First-principles data

1. HfN [P63/mmc, hexagonal], uniaxial [0001] strain of +2.4%, laterally clamped: PBEsol (remark: doubtful) mean Fermi speed 5.082 10⁵ m/s
2. Ge2As2Te5 [P-3m1, trigonal], uniaxial [11-20] strain of +1.5%, laterally clamped: rev-vdW-DF2 nearest-neighbor distance averaged over all atoms 2.916 Å, minimum distance from As to its nearest neighbors 2.854 Å, largest As–ligand distance in the first coordination shell 3.044 Å
3. ordered Zn0.5Hg0.5S0.5Te0.5 [Pmm2, orthorhombic], sheared by +3% between the [100] and [001] axes: LDA lowest optical-branch frequency at the BZ center (negative for an imaginary mode) 34.70 cm⁻¹
4. TaNbN2 [Fdd2]: rSCAN DOS near E_F (about ±0.4 eV) 0.069 states/eV per atom
5. YGaN2 [R-3m, rhombohedral]: AM05 (remark: doubtful: the cell is unstable against strain in DFT) second-order elastic constant C44 65.20 GPa, VRH Poisson's ratio 0.353, polycrystalline longitudinal sound velocity 6.316 km s⁻¹, polycrystalline transverse sound velocity 3.010 km s⁻¹, Debye temperature from elastic constants 441.4 K
6. Tb4Co4Ge7 [I4/mmm, tetragonal]: PBE (remark: 4f levels left out) computed band gap on the k-point mesh, which may exceed the true gap (0 if below 0.1 eV) 0.00 eV
7. Co2PCl [P-4m2, tetragonal]: PW91 total magnetic moment per atom 0.3 μ_B/atom
8. ZrTi3O8 [Cmmm]: B3LYP computed minimum vertical band gap 3.785 eV
9. Sc2O3 [R-3c]: PBEsol (remark: without LO-TO splitting) ω_max(Γ) 638 cm⁻¹; vs expt.: Sc2O3 (Ia-3): highest zone-centre phonon 669 cm⁻¹ (powder, Raman)
10. Ga2AlN3 [P3m1, trigonal]: LDA lattice parameter a 3.131 Å, unit-cell parameter c 15.24 Å, D_calc 5.353 g/cc, nearest-neighbor distance averaged over all atoms 1.904 Å
11. Sb2FeAlO6 [C2/m]: PW91 (remark: doubtful) total magnetic moment per atom 0.4 μ_B/atom
12. AlB5P6 [P-6m2]: HSE06 computed minimum vertical band gap 1.135 eV
13. ordered Ta0.5Nb0.5Ru [P4/mmm, tetragonal]: AM05 E_form -0.3 eV atom⁻¹
14. ordered Hg0.5Zn0.5Te [P3m1, trigonal], -1.5% biaxial strain parallel to (0001): LDA elastic strain energy 3.767 meV atom⁻¹, average in-plane stress (σ_xx + σ_yy)/2 (tensile > 0) -1.326 GPa
15. SnSi5 [I-4m2], -3.6% uniaxial strain along [100]: PBEsol elastic strain energy 12.55 meV atom⁻¹, uniaxial tensile stress (negative in compression) -4.769 GPa
16. Al3PAsSb [Imm2, orthorhombic], using the Ga3PAsSb cell parameters: PBEsol nearest-neighbor distance averaged over all atoms 2.453 Å, mean bond length between the Al site and its 4 nearest neighbours 2.487 Å
17. TlMgLaMoO6 [F-43m, cubic]: LDA m_e* 0.94 mₑ
18. Mo2SeTe3, sheet: PBEsol (remark: doubtful) VBM depth below vacuum 5.1 eV
19. RuSi [P63/mmc, hexagonal]: TPSS DOS near E_F (about ±0.2 eV) 0.300 states/eV per atom, mean Fermi speed 4.547 10⁵ m/s, energy difference ΔE with respect to the P213 phase 768.3 meV atom⁻¹
20. NaMnO2 [P-1, triclinic], +1% uniaxial deformation along [001]: PBE total magnetic moment per atom 0.0 μ_B/atom
21. half-Heusler TiPtGe [F-43m, cubic]: LDA computed energy band gap 0.8 eV
22. Bi2BAlO6 [P4/mmm]: LAK computed energy band gap 1.4 eV
23. ZrW3Si4 [Pmm2, orthorhombic]: PBEsol largest W–ligand distance in the first coordination shell 2.655 Å
24. ordered Mg0.2Zn0.8S [R3m, rhombohedral], +3% biaxial strain parallel to (0001): PBE+D4 reciprocal of the direction-averaged inverse hole effective mass 0.465 mₑ
25. Al6PAs5 [Pm], -4.5% biaxial strain in the (001) plane: r2SCAN cell volume per atom 21 Å³/atom
26. BaSrBi4O12 [P2/m], on the lattice of BaSrSb4O12: PBEsol nearest-neighbor distance averaged over all atoms 2.119 Å, mean bond length between the Bi site and its 6 nearest neighbours 2.073 Å
27. In3ScO6 [R3, rhombohedral]: SevenNet-0 (machine-learned potential) E_form -2.1 eV atom⁻¹
28. GdPt2AgZn2 [Imm2, orthorhombic]: PET-OMat-S (machine-learned potential) (remark: without LO-TO splitting) ω_max(Γ) 255 cm⁻¹
29. H4MnO2Br2 [C2/m, monoclinic], +1% uniaxial deformation along [010]: HSE06 (remark: not the ground state) total magnetic moment per atom 0.6 μ_B/atom
30. LaIr3GeSi [P6/mmm, hexagonal], -4.5% biaxial strain in (0001), no Poisson relaxation: PBEsol nearest-neighbor distance averaged over all atoms 2.518 Å, minimum distance from La to its nearest neighbors 3.089 Å, largest La–ligand distance in the first coordination shell 3.752 Å
31. Pd4Ag5Sn3 [P3m1]: PBEsol E_form -0.2 eV atom⁻¹
32. VAl3O6 [R3]: PET-OMat-S (machine-learned potential) bulk modulus K 218 GPa